{"formula": "YAlN2", "sg": "P3m1", "xc": "MACE-MPA-0 (machine-learned potential)", "bulk modulus [GPa]": 125}
{"formula": "WRuN", "sg": "P4/nmm", "xc": "PET-OMat-S (machine-learned potential)", "bulk modulus [GPa]": 325}
{"formula": "Zn4SeTe3", "sg": "P-4m2", "xc": "PET-OMAD-S (machine-learned potential)", "bulk modulus [GPa]": 51}
{"formula": "zinc telluride", "case": "at 4 GPa", "xc": "DFT (PBEsol)", "bulk modulus [GPa]": 69, "experiment": "ZnTe (F-43m) at ambient pressure: bulk modulus 51 GPa"}